Ba₃In₂Te₄ (P3̄m1) was studied in HSE06, where its computed E_g (direct) equals 1.87 eV.
Within HSE06, Sn₂BNSe₂ (P2₁) is found to have a computed E_g (direct) of 1.81 eV.
Within HSE06, KCuSe4 (P213) is found to have a computed E_g (direct) of 2.17 eV and a computed electronic band gap E_g with SOC included of 2.13 eV.
Within HSE06+D3, caesium platinide (P6₃/mmc) is found to have a computed E_g (direct) of 2.31 eV, a mass density of 6.14 g/cm3 and an energy relative to competing phases of 229 meV per atom.
Within HSE06, Li5Cu4V3S12 (P222) is found to have a computed E_g (direct) of 2.26 eV, a mass density of 2.44 g/cm3 and an energy relative to competing phases of 25 meV per atom.
In the lab, CaSnO3 (perovskite type, Pnma) shows a density of 5.572 g/cm³ (X-ray cell volume). Within HSE06, calcium metastannate (R3̄) is found to have a computed E_g (direct) of 5.13 eV, a mass density of 5.14 g/cm3 and an energy relative to competing phases of -10 meV per atom.
Measurements on PdPS (Pbcn) find a band gap of 1.45 eV. Within HSE06, PdPS (Pbcn) is found to have a computed E_g (direct) of 1.97 eV.
Experimentally, MgTe (F-43m) has a band gap of 3.6 eV and a band gap of 3.5 eV (quoted in the Experimental column of Table 1). Experimentally, MgTe (wurtzite, P63mc) has a density of 3.85 g/cm³. Within HSE06+D3, MgTe (F-43m) is found to have a computed E_g (direct) of 3.52 eV, a computed electronic band gap E_g with SOC included of 3.20 eV, a mass density of 3.93 g/cm3 and an energy relative to competing phases of 68 meV per atom.
Experimentally, TeO2 (Pbca) has an optical gap of 3.7 eV (optical absorption) and a density of 5.9 g/cm³ (orthorhombic, 298 K). Within HSE06+D3, tellurite (tellurium(IV) oxide) is found to have a computed E_g (direct) of 3.34 eV, a computed electronic band gap E_g with SOC included of 3.26 eV, a mass density of 5.89 g/cm3 and an energy relative to competing phases of -62 meV per atom.
rutile-type vanadium difluoride was studied in r²SCAN+U, where its computed E_g (direct) equals 2.61 eV.
Pt₂TiO₆ (Pnnm) was studied in r²SCAN+U, where its computed E_g (direct) equals 0.88 eV.
Within r2SCAN, TlW₂SbO₈ (P1̄) is found to have a computed E_g (direct) of 3.52 eV and a computed electronic band gap E_g with SOC included of 3.33 eV.
MgPdF₆ (R3̄) was studied in r2SCAN, where its computed E_g (direct) equals 2.45 eV.
Pb₂AlTaO₆ (Fm3̄m) was studied in HSE06, where its computed E_g (direct) equals 3.76 eV, its mass density equals 9.91 g/cm3 and its energy relative to competing phases equals 67 meV per atom.
Rb₆Cr₇Te₁₀ (Amm2) was studied in HSE06, where its computed E_g (direct) equals 1.57 eV.
CsTl₄InAl₄Ge₅O₂₀ (P4̄) was studied in HSE06, where its computed E_g (direct) equals 4.77 eV, its mass density equals 4.58 g/cm3 and its energy relative to competing phases equals 15 meV per atom.
Within r²SCANh, BaTaNbO₆ (P1̄) is found to have a computed E_g (direct) of 5.22 eV, a computed electronic band gap E_g with SOC included of 5.12 eV, a mass density of 6.01 g/cm3 and an energy relative to competing phases of 14 meV per atom.
Within HSE06, Li₄TeO₅ (I4/m) is found to have a computed E_g (direct) of 4.91 eV.
Within HSE06, CaCd₂Sb₂ (P3̄m1) is found to have a computed E_g (direct) of 0.87 eV.
HgCd₃InTe₅I (R3c) was studied in HSE06, where its computed E_g (direct) equals 1.38 eV, its computed electronic band gap E_g with SOC included equals 1.09 eV, its mass density equals 5.84 g/cm3 and its energy relative to competing phases equals 90 meV per atom.
In the lab, Ca3V2O8 (II, trigonal, R3c) shows a density of 3.172 g/cm³. In the lab, Ca3V2O8 (R3c) shows an optical gap of 3.5 eV (fundamental absorption boundary, optical absorption). Within HSE06, Ca3V2O8 (C2/c) is found to have a computed E_g (direct) of 5.25 eV, a mass density of 3.52 g/cm3 and an energy relative to competing phases of -1 meV per atom.
BeZrO₃ (R3̄c) was studied in HSE06, where its computed E_g (direct) equals 6.11 eV, its computed electronic band gap E_g with SOC included equals 5.77 eV, its mass density equals 4.66 g/cm3 and its energy relative to competing phases equals 142 meV per atom.
When Sb2Se3 (phase not stated) is measured, the smallest direct gap is 1.17 eV (polycrystal, stoichiometric). Within HSE06, Sb2Se3 (P-3m1) is found to have a computed E_g (direct) of 0.42 eV.
CrRh3O6 (Pc) was studied in HSE06, where its computed E_g (direct) equals 2.73 eV.